1. SrI2 (Pnma), +1.5% uniaxial strain along [100], other dimensions held: HSE06@PBE calculated smallest direct gap 4.679 eV
2. AuAgI2 (R3m): HSE06@PBE calculated smallest direct gap 1.142 eV
3. ZnMgGe2O6 (No. 146): DFT (PBEsol) calculated smallest direct gap 3.087 eV
4. In2YN3 (No. 164): HSE06 hybrid DFT calculated smallest direct gap 1.755 eV
5. alpha-sodium molybdate: HSE06@PBE calculated smallest direct gap 6.364 eV; vs experiment: optical gap = 4.57 eV (absorption edge from [F(R)hv]^2 plot, UV-Vis diffuse reflectance)
6. aluminum antimonide (No. 205): revTPSS calculated smallest direct gap 0.157 eV; vs experiment: AlSb (zincblende, F-43m): smallest direct gap = 2.2 eV (300 K)
7. AlGa2InAs4 (No. 6), +2.4% axial strain in the [010] direction: DFT-LDA calculated smallest direct gap 0.220 eV
8. Ti3HfO8 (No. 65), biaxial ε∥ = +1.5%, (100) plane: optB88-vdW calculated smallest direct gap 1.985 eV
9. Al4ZnCdO8 (No. 216), +4.5% axial strain in the [110] direction: PBE0@PBE calculated smallest direct gap 5.229 eV
10. GaIn3N4 (No. 6), shear strain of +3.6% between the [010] and [100] directions: PBEsol0 calculated smallest direct gap 1.661 eV
11. Sr3Hf2SnO9 (P4/mmm): r2SCAN meta-GGA calculated smallest direct gap 4.130 eV
12. GaYSrO4 (No. 107), P = 4 GPa: HSE06@PBE calculated smallest direct gap 5.947 eV
13. Al3BiLa2O9 (No. 65): DFT (PBE) calculated smallest direct gap 3.421 eV
14. lithium bismuthate (No. 167): HSE06@PBE calculated smallest direct gap 1.935 eV; vs experiment: LiBiO3 (Pccn): band gap = 1.63 eV
15. Ga2InScO6 (No. 164): DFT (PBEsol) calculated smallest direct gap 2.026 eV
16. cubic boron nitride: DFT (PBE) calculated smallest direct gap 8.787 eV; vs experiment: BN (hexagonal (h-BN), P63/mmc): smallest direct gap = 6.4 eV (film, 300 K, photocurrent spectroscopy)